Calculated properties

Crystal; Space group; Case; Method; Volume per atom [Å³ per atom]; observed
KTaSe2; P63/mmc, #194; -; revPBE0; 22.7; -
Ni5CuSi4; P4/mmm, #123; -; r2SCAN; 10.9; -
Ga2CrTeO8; Cmmm, #65; +1.2% (001) biaxial strain; SevenNet-0 (machine-learned potential); 10.9; -
Sc5Co4In; P4/mmm, #123; -; PET-OMat-S (machine-learned potential); 16.8; -
Mn2Cu9Sb; P4/mmm, #123; -; r2SCAN; 13.2; -
LiLuPtGe; F-43m; -; PBEsol; 16.2; -
C7H5Br2NO2; P-1, #2; +3% [001] uniaxial strain; HSE06+D3(BJ); 12.3; unstrained C7H5Br2NO2 (P-1): volume 12.35 Å³/atom (293 K, diffraction)
C8H26Al2N4; P-1, #2; P = 4.5 GPa; MACE-MPA-0+D3(BJ) (machine-learned potential); 7.5; -